Simulation summary

Task: estimate the r²SCAN, quasi-harmonic to first order result for NiGeF₆ (space group R3̄, No. 148).
Answer: r²SCAN orientation-averaged coefficient of linear thermal expansion at 300 K 20.2 ×10⁻⁶ K⁻¹, r2SCAN Grüneisen parameter γ at 300 K 0.73, thermal pressure coefficient αK_T at 300 K calculated with r²SCAN 2.08 MPa/K, r2SCAN lattice thermal expansion coefficient (1/a)(da/dT) at 300 K 28.1 ×10⁻⁶ K⁻¹, linear thermal expansion coefficient along the b axis at 300 K (r2SCAN) 28.1 ×10⁻⁶ K⁻¹ and coefficient of linear thermal expansion parallel to c at 300 K from DFT with the r2SCAN functional 4.3 ×10⁻⁶ K⁻¹

Task: estimate the r²SCAN result for Gd₃SbO₇ (space group Cmcm, No. 63).
Answer: shear elastic modulus 89 GPa and elastic modulus (E) 227 GPa

Task: estimate the r²SCAN result for YIrAl (space group P-62m).
Answer: incompressibility 128 GPa

Task: estimate the r²SCAN result for Mg5NiPt6 (space group Immm).
Answer: crystal density 12.45 g/cm^3, energy relative to competing phases 22 meV atom⁻¹, cohesive energy Ec 4.71 eV atom⁻¹ and electronic density of states at the Fermi level N(EF) 0.34 per eV per atom

Task: estimate the r²SCAN result for a (151)-oriented surface of Hf₂Zn₃ (space group Cmcm, No. 63).
Answer: WF 3.98 eV

Task: estimate the r²SCAN result for TiTa3B4 (space group Pmm2).
Answer: bulk resistivity times mean free path, ρ0λ 18.1 10⁻¹⁶ Ω m², resistivity–mean free path product along the most favorable axis 13.1 10⁻¹⁶ Ω m², resistivity × electron MFP, worst axis 24.1 10⁻¹⁶ Ω m² and transport spin polarisation Pt (negative for minority spin) 0.00 %

Q: What does r²SCAN give for ordered BaGe₀.₅Si₁.₅O₅ (space group P2₁, No. 4)?
A: The electronic dielectric permittivity εel (r2SCAN meta-GGA) is 2.70.

Q: What does r²SCAN give for TiVC₂ (space group R3̄m, No. 166)?
A: The relative spread of the superconducting gap over the Fermi surface (r2SCAN, with any SOC correction) is 63 %, the r2SCAN London penetration depth λL in the clean limit, including any SOC correction is 51 nm, the ξ0 (clean limit, r2SCAN + any SOC correction) is 85 nm, the product λ⟨ω²⟩ of EPC constant and mean square phonon frequency in r2SCAN, with any SOC correction is 1271 meV² and the logarithmically averaged phonon energy ħω_log is 36.7 meV.

Task: estimate the r²SCAN result for a (001)-oriented surface of ordered Mg₀.₅Hg₀.₅S (space group P4̄m2, No. 115) (remark: may be polar).
Answer: γ_surf 1.57 J/m²

Experimentally, CdSb2O6 (P-31m) has a band gap of 3.48 eV (powder, diffuse reflectance).
Q: What does HSE06 give for CdSb2O6 (space group P-31m)?
A: The calculated band gap is 3.56 eV.

Task: estimate the r²SCAN+U result for Pb₂MnWO₆ (space group Fm3̄m, No. 225).
Answer: calculated band gap 1.69 eV

Q: What does r²SCAN give for a (001)-oriented surface of Hf₄CuSi₄ (space group C2/m, No. 12)?
A: The WF is 4.82 eV.

Q: What does perturbation theory (r²SCAN) give for spinel CdSc₂Se₄?
A: The high-frequency dielectric constant used as input to AMSET is 7.6.

Q: What does r²SCAN give for HfNi12Zn3 (space group Im-3m)?
A: The maximum local magnetic moment is 0.42 μ_B, the volume magnetization μ0M is 0.27 T, the unsigned degree of spin polarisation at EF is 54 % and the energy of the lowest non-ferromagnetic order relative to the ferromagnetic state is 24 meV per magnetic atom.

Q: What does r²SCAN give for Nb₃AuAl₃ (space group Cmcm, No. 63)?
A: The volume is 17.0 Å^3/atom.

Task: estimate the phonons alone in r²SCAN, at 300 K result for Nb₃B₃C (space group Cmcm, No. 63).
Answer: r2SCAN electron mean free path at 300 K, including any spin-orbit correction 8.0 nm and r2SCAN electron-phonon resistivity at 300 K, SOC-corrected where applicable 29.77 μΩ cm